Simulation summary

Al6Re (space group Cmcm) was studied in r²SCAN, where its mean atomic volume equals 16.0 Å^3/atom.

Within DFT-LDA, Cu4Ga3Hg8RhS16 (space group I-4) (compare: elements) is found to have a volume in the local-density approximation of 20.74 Å^3/atom, an E_form calculated within the LDA of -0.346 eV atom⁻¹ and a largest atomic magnetic moment in the local density approximation of 0.00 μ_B.

half-Heusler RhSbTi was studied in r²SCAN, where its formation energy from the elements equals -0.94 eV atom⁻¹.

In experiments on Na2O4W (Fd-3m), the volume is 13.59 Å³/atom (298 K, diffraction). spinel Na2O4W was studied in r2SCAN0, where its mean atomic volume equals 13.2 Å^3/atom.

Within r²SCAN, Ga2Mg3Tm3Zn (space group P-62m) is found to have a shear modulus of 45 GPa and a Young's modulus (Y) of 110 GPa.

Al32N (space group P-43m) (no spin) was studied in r²SCAN, where its theoretical VBM–CBM gap equals 0.00 eV.

wolframite-type MnMoO4 was studied in r2SCAN+U (on a learned potential's structures, which DFT didn't relax again where its forces were small, with any size correction from that potential's own relaxations), where its migration energy for vacancy-mediated O diffusion along the most favorable pathway equals 0.83 eV.

Within r2SCAN+U, O8SrV4 (space group C2/m) is found to have a density of 3.93 g cm⁻³ and a formation energy with respect to competing phases of 86 meV per atom.

Within GGA-PBEsol, Si5V6(0 3 1) (space group Ibam) is found to have a workfunction of 4.28 eV.

Within r²SCAN, AgO2Rb (space group Cmcm) is found to have a bulk modulus K of 32 GPa.

Within r²SCAN, OP2Zr6 (space group C2/m) is found to have a mean atomic volume of 17.8 Å^3/atom.

Within HSE, Sr23RhHf4O32 (space group Amm2) is found to have a theoretical VBM–CBM gap of 2.36 eV.

Within r2SCAN+rVV10, In4IrSr (space group Pmma) is found to have a density of 8.59 g cm⁻³, a formation energy with respect to competing phases of -17 meV per atom, a cohesive energy per atom of 3.83 eV atom⁻¹ and an electronic DOS g(EF) of 0.23 per eV per atom.

Within r²SCAN, As2CeNi2(1 1 1) (space group P4/nmm) is found to have a workfunction of 3.86 eV.

Within r²SCAN, a dilute Cu solute in Zr2TiC3 (space group P-3m1) is found to have a copper heat of solution of 1.22 eV, a solution energy of Cu referenced to its chemical potential at saturation of 1.22 eV, a misfit volume of Cu of 9.6 Å³ and a heat of solution at saturation minus that from the element of 0.00 eV.

Within r²SCAN, NdRbS2 (space group R-3m) is found to have a shear modulus of 26 GPa and a Young's modulus (Y) of 65 GPa.